DFT results

## AgGaSe2 (P3m1)
DFT-LDA results
cell volume per atom: 24 Å^3/atom
experimental value: AgGaSe2 (I-42d): volume = 24.42 Å³/atom (diffraction)

## NaTaOCl4 (C2), (100) in-plane biaxial strain of -1.6%
MACE-MPA-0+D3(BJ) (machine-learned potential) results
cell volume per atom: 22 Å^3/atom

## Co3NiSi8 (Pm-3m), +1.5% biaxial strain in the (110) plane
DFT (PBEsol) results
cell volume per atom: 13 Å^3/atom

## InAg3 (Pmmm)
SevenNet-0 (machine-learned potential) results
cell volume per atom: 19 Å^3/atom
experimental value: InAg3 (Pm-3m): volume = 17.79 Å³/atom (diffraction)

## OI2 (I4_1/amd)
HSE06+D3(BJ) results
cell volume per atom: 28 Å^3/atom

## ScInN2 (P-4m2), [001] axis strained uniaxially by +1.5%
r2SCAN meta-GGA results
cell volume per atom: 15 Å^3/atom

## Hf2Mn3Ir (R-3m), (11-20) in-plane biaxial strain of -3%
optPBE-vdW results
remark: not the ground state; doubtful
cell volume per atom: 15 Å^3/atom

## Ge3SSe2 (C2/m)
PET-OMat-S (machine-learned potential) results
cell volume per atom: 22 Å^3/atom

## Cd2AsCl (I-42d)
r2SCAN-L results
cell volume per atom: 30 Å^3/atom

## HfPb2 (P4/nmm)
r2SCAN meta-GGA results
cell volume per atom: 26 Å^3/atom

## Rb4KH5 (R-3m)
PET-MAD-S 1.6 (machine-learned potential) results
cell volume per atom: 26 Å^3/atom

## GeSH2 (Cm)
optB88-vdW results
cell volume per atom: 20 Å^3/atom

## zincblende MgS
DFT-LDA results
cell volume per atom: 22 Å^3/atom
experimental value: MgS (Fm-3m): volume = 17.61 Å³/atom (diffraction)

## Ti4Zn (I4/mmm)
SevenNet-l3i5 (machine-learned potential) results
cell volume per atom: 17 Å^3/atom

## Mg4Pt3AuGa2 (C2)
HSE06 hybrid DFT results
cell volume per atom: 18 Å^3/atom

## Sc2BiS (C2/m)
PET-MAD-S 1.6 (machine-learned potential) results
cell volume per atom: 22 Å^3/atom

## W2GaC (R3m), (0001) in-plane biaxial strain of +2.4%
rMS-RPBEl results
cell volume per atom: 13 Å^3/atom

## AuInSTe (I2_12_12_1)
N12 results
cell volume per atom: 28 Å^3/atom

## LuYO3 (P2_1/m)
r2SCAN meta-GGA results
cell volume per atom: 16 Å^3/atom

## Li2InGaTe4 (I-4), at 8 GPa
HSE06 hybrid DFT results
cell volume per atom: 26 Å^3/atom

## Ga2AlP2As (Cm)
DFT-LDA results
cell volume per atom: 21 Å^3/atom

## Al2ZrTi (P4mm)
r2SCAN+rVV10 results
cell volume per atom: 18 Å^3/atom

## Na3BrF2 (P-3m1)
SOGGA11 results
cell volume per atom: 20 Å^3/atom

## PdAu2Sn4 (R-3m), +1% uniaxial strain along [0001]
DFT (PBEsol) results
cell volume per atom: 23 Å^3/atom

## SrMgAsH (P3m1)
DFT-LDA results
remark: doubtful: it relaxed to a cell whose proportions differ from the given one's by over 8%
cell volume per atom: 18 Å^3/atom

## MgCd2S3 (I-4m2), [001] axis strained uniaxially by +0.5%
DFT (PBEsol) results
cell volume per atom: 24 Å^3/atom

## Sr2PN (Cm)
HSE06 hybrid DFT results
cell volume per atom: 27 Å^3/atom

## Be3Cd3Se2Te4 (P3m1)
HSE06 hybrid DFT results
cell volume per atom: 27 Å^3/atom

## CdAs2O6 (P-31m)
PET-OMAD-S (machine-learned potential) results
cell volume per atom: 11 Å^3/atom
experimental value: volume = 10.91 Å³/atom (293 K, diffraction)

## Li2TeS (Cm)
PET-OMat-S (machine-learned potential) results
cell volume per atom: 24 Å^3/atom

## Ta3CrRu4 (Im-3m)
r2SCAN meta-GGA results
cell volume per atom: 15 Å^3/atom

## Zr4PdHg (P4/mmm)
r2SCAN meta-GGA results
cell volume per atom: 21 Å^3/atom